First-principles data

* CuBS2 (I-42d): the study of doping limits (r²SCAN, against HSE06's band edges) n-type pinning energy below the CBM 1.49 eV, E<sub>F</sub> − E<sub>V</sub> at the p-type doping limit -0.72 eV
* Sn<sub>2</sub>Se<sub>3</sub> (C2/m, #12): r²SCAN+rVV10 crystal density 5.58 g cm⁻³, energy relative to competing phases 43 meV/atom, E<sub>coh</sub> per atom 3.42 eV/atom, DOS at the Fermi level 0.14 per eV per atom
* Mo<sub>2</sub>Pd (C2/m, #12): DFT (r2SCAN) bulk modulus B 236 GPa
* SnSbSe<sub>2</sub>S<sub>2</sub> (P-3m1, #164), element: Sb: r²SCAN+rVV10 site-to-site spread in ¹²¹Sb Mössbauer isomer shift (max − min) 0.28 mm/s, nuclear quadrupole coupling constant (NQCC) of ¹²¹Sb 1.16 mm/s
* Ca<sub>2</sub>PtO<sub>4</sub> (P-62m, #189): DFT (r2SCAN) atomic volume 12.2 Å3/atom
* Y3Ge2 (R-3), (10-10) surface: DFT-PBEsol specific surface energy 1.20 J/m2
* In<sub>2</sub>Mo<sub>3</sub>O<sub>12</sub> (C2/c, #15): hybrid DFT (HSE06) calculated minimum direct band gap 4.42 eV
* LaRuIrSi2 (P4/nmm): DFT (r2SCAN) atomic volume 17.6 Å3/atom
* low-pressure Mg<sub>3</sub>BN<sub>3</sub>(10-10): r²SCAN+rVV10 specific surface energy 1.21 J/m2
* Sc<sub>2</sub>FeCo<sub>3</sub> (R-3m, #166): DFT (r2SCAN) maximum atomic magnetic moment μ<sub>max</sub> 2.60 Bohr magnetons, magnetisation μ<sub>0M</sub> 0.70 T, magnitude of the spin polarization at the Fermi level 51 %, lowest energy among non-FM spin configurations, referenced to FM 105 meV per magnetic atom
* Sr<sub>3</sub>SiO<sub>5</sub> (I4/mcm, #140): DFT (r2SCAN) modulus of elasticity in shear 57 GPa, Young's modulus 142 GPa
* UHf<sub>2</sub>C<sub>3</sub> (P-3m1, #164): DFT (r2SCAN) crystal density 12.96 g cm⁻³, energy relative to competing phases 12 meV/atom, E<sub>coh</sub> per atom 7.64 eV/atom, DOS at the Fermi level 0.45 per eV per atom
* Zr<sub>2</sub>AsTe<sub>2</sub> (R-3m, #166): rev-vdW-DF2 net magnetic moment μ 0.00 μB per atom
* AgSbO<sub>3</sub> (Pmma, #51): DFT (r2SCAN) bulk modulus B 136 GPa
* BaSc<sub>4</sub>OsIrIn(010) (Cmcm, #63): r²SCAN+rVV10 electron work function 2.19 eV
* Sc5Ta2N5 (I4/mmm), compare: mixture: RPBE against the same mixture relaxed again RPBE energy relative to the mixture of competing phases 72 meV/atom
* ordered Mg<sub>0.5</sub>Zn<sub>8.5</sub>P<sub>2</sub>Se<sub>2</sub>S<sub>4</sub> (P-42m, #111): r²SCAN+rVV10 crystal density 4.54 g cm⁻³, E<sub>coh</sub> per atom 3.08 eV/atom
* FeZrF<sub>6</sub> (Immm, #71): r²SCAN+U heat of formation -3.47 eV/atom
* Sr<sub>10</sub>As<sub>2</sub>Se<sub>7</sub> (Pnnm, #58): DFT (r2SCAN) calculated E<sub>gap</sub> 1.24 eV
* CuGeAsS (R3m, #160), hydrogen interstitial: r²SCAN, against HSE06's band edges formation energy of H_i⁺ at the VBM 1.34 eV
* SbF<sub>3</sub> (Ama2, #40): hybrid DFT (HSE06) calculated minimum direct band gap 6.11 eV, calculated fundamental gap including spin–orbit effects 5.61 eV [experiment: optical gap 4.3 eV (UV-vis-NIR absorption edge)]
* Sc<sub>2</sub>Co<sub>3</sub>Al(11-22) (P6<sub>3</sub>/mmc, #194): DFT (r2SCAN) specific surface energy 1.95 J/m2
* Rb<sub>2</sub>Lu<sub>2</sub>Ti<sub>3</sub>O<sub>10</sub> (P2<sub>1</sub>/c, #14): DFT (r2SCAN) net magnetic moment μ 0.00 μB per atom
* Sr2Zr11CdAl2Bi2 (I4/mmm): DFT-PBEsol crystal density 6.92 g cm⁻³, energy relative to competing phases 24 meV/atom, DOS at the Fermi level 0.76 per eV per atom